Task: estimate the rev-vdW-DF2 result for GeSeS in Pmmn (4/4 SL).
Answer: formation energy per atom -0.28 eV per atom

Q: What does r2SCAN+D3(BJ) give for LiTlBr₂Cl₂ in Cm (1/1 SL)?
A: The formation energy per atom is -1.26 eV per atom.

Q: What does PBEsol+D3 give for Cd₄MgHgSe₄Te₂ in Pmn2₁ (2/2 SL)?
A: The formation energy per atom is -0.45 eV per atom.

Q: What does MACE-MPA-0 (machine-learned potential) give for B11 TiAg in P4/nmm?
A: The formation energy per atom is -0.07 eV per atom.
Experiment gives it a formation enthalpy of -3.199 kJ/mol (powder, direct synthesis calorimetry).

Task: estimate the optPBE-vdW result for Zn₂VS₄ in I4̄ (remark: doubtful: it includes the strain energy of another functional's geometry).
Answer: formation energy per atom -0.81 eV per atom

Q: What does WC give for molybdenum monoarsenide in I4₁md (remark: doubtful: it includes the strain energy of another functional's geometry)?
A: The formation energy per atom is -0.20 eV per atom.

Task: estimate the r2SCAN+SOC result for NbMo₂ in P3̄m1 (remark: doubtful: it includes the strain energy of another functional's geometry).
Answer: formation energy per atom -0.09 eV per atom

Q: What does PBEsol give for TaCo₄Cu in F4̄3m?
A: The formation energy per atom is -0.10 eV per atom.

Task: estimate the r2SCAN result for InAl₂PSb₂ in Imm2.
Answer: formation energy per atom -0.35 eV per atom

Q: What does PET-OMat-S (machine-learned potential) give for Li₄ReWS₆ in R32 (2/2 SL)?
A: The formation energy per atom is -0.76 eV per atom.

Q: What does r2SCAN+D3(BJ)-ATM give for Ta₄VW in Pmmm (1/1 SL)?
A: The formation energy per atom is -0.01 eV per atom.

Task: estimate the PET-OMAD-S (machine-learned potential) result for Cd₂SiGeN₄ in I4̄ (3/3 SL).
Answer: formation energy per atom -0.39 eV per atom

Q: What does PET-MAD-S 1.6 (machine-learned potential) give for Nb₂Se₃ in P2₁/m?
A: The formation energy per atom is -1.00 eV per atom.

Q: What does MACE-MPA-0 (machine-learned potential) give for Rh₂Ag in P3̄m1?
A: The formation energy per atom is 0.16 eV per atom.

Q: What does r2SCAN give for RbKBa2P2 in P-4m2 (2 + 2 superlattice)?
A: The formation energy per atom is -0.84 eV per atom.

Q: What does r2SCAN give for In₈TeSeS₂ in Pmm2 (2/2 SL)?
A: The formation energy per atom is -0.36 eV per atom.

Q: What does SOGGA give for RhCo₄ in I4/m (remark: doubtful: it includes the strain energy of another functional's geometry)?
A: The formation energy per atom is 0.06 eV per atom.

Task: estimate the r2SCAN+D3(BJ)-ATM result for Pt3Rh3Mg4In2 in P4/mmm (1 + 1 superlattice).
Answer: formation energy per atom -0.69 eV per atom

Task: estimate the RPA@r2SCAN result for WC-type zirconium monotelluride.
Answer: formation energy per atom -1.06 eV per atom

Task: estimate the r2SCAN result for BaEuZn₄Si₃Ge in Cm (2/2 SL).
Answer: formation energy per atom -0.39 eV per atom

Q: What does r2SCAN give for TaWRh₄Ni₂ in Cm (2/2 SL)?
A: The formation energy per atom is -0.36 eV per atom.

Task: estimate the PBEsol result for KNaIn₂As₂ in P2₁/m (2/2 SL).
Answer: formation energy per atom -0.36 eV per atom

Task: estimate the r2SCAN result for TaMoRhCu₅ in Cm (2/2 SL).
Answer: formation energy per atom 0.14 eV per atom

Task: estimate the r2SCAN result for Ti₂Ir₂SiGe in Pmn2₁.
Answer: formation energy per atom -0.92 eV per atom